{"compound": "Sr2MgCu", "space_group": "P4mm", "method": "r2SCAN", "calculated density [g/cm^3]": 3.449, "mean nearest-neighbor separation [Å]": 3.102, "cell parameter a [Å]": 3.719, "c lattice constant [Å]": 9.157, "average Cu-site bond length (4 nearest neighbors) [Å]": 2.847}
{"compound": "barium magnesium fluoride", "space_group": "Cmc21, #36", "method": "PBEsol", "calculated band gap [eV]": 7.0, "experiment": "optical gap 9.5 eV (absorption onset from transmission and excitation spectra)"}
{"compound": "CsRbLi4I6", "space_group": "C2/m, #12", "method": "r2SCAN", "calculated density [g/cm^3]": 3.801, "mean nearest-neighbor separation [Å]": 2.980, "cell parameter a [Å]": 7.880, "lattice parameter b [Å]": 14.68, "c lattice constant [Å]": 7.878, "conventional unit cell angle β [°]": 104.9}
{"compound": "antiperovskite Gd3AlC", "system": "(001) plane strained biaxially by -2.4%", "method": "HSEsol", "net spin moment [Bohr magnetons per atom]": 4.2}
{"compound": "SnTe", "space_group": "Pnma", "system": "at 2 GPa", "method": "rVV10", "cell volume per atom [Å³ per atom]": 32, "experiment": "SnTe (Fm-3m) at ambient pressure: volume 31.55 Å³/atom (diffraction)"}
{"compound": "alpha-Zr2N2S", "method": "r2SCAN", "cell volume per atom [Å³ per atom]": 15, "experiment": "volume 14.43 Å³/atom (diffraction)"}
{"compound": "CaIn2Ge2", "space_group": "P-3m1, #164", "method": "PBEsol", "calculated band gap [eV]": 0.0}
{"compound": "Ca3NSb", "space_group": "P63/mmc", "method": "r2SCAN", "direction-averaged hole mass mh (harmonic mean) [mₑ]": 0.224}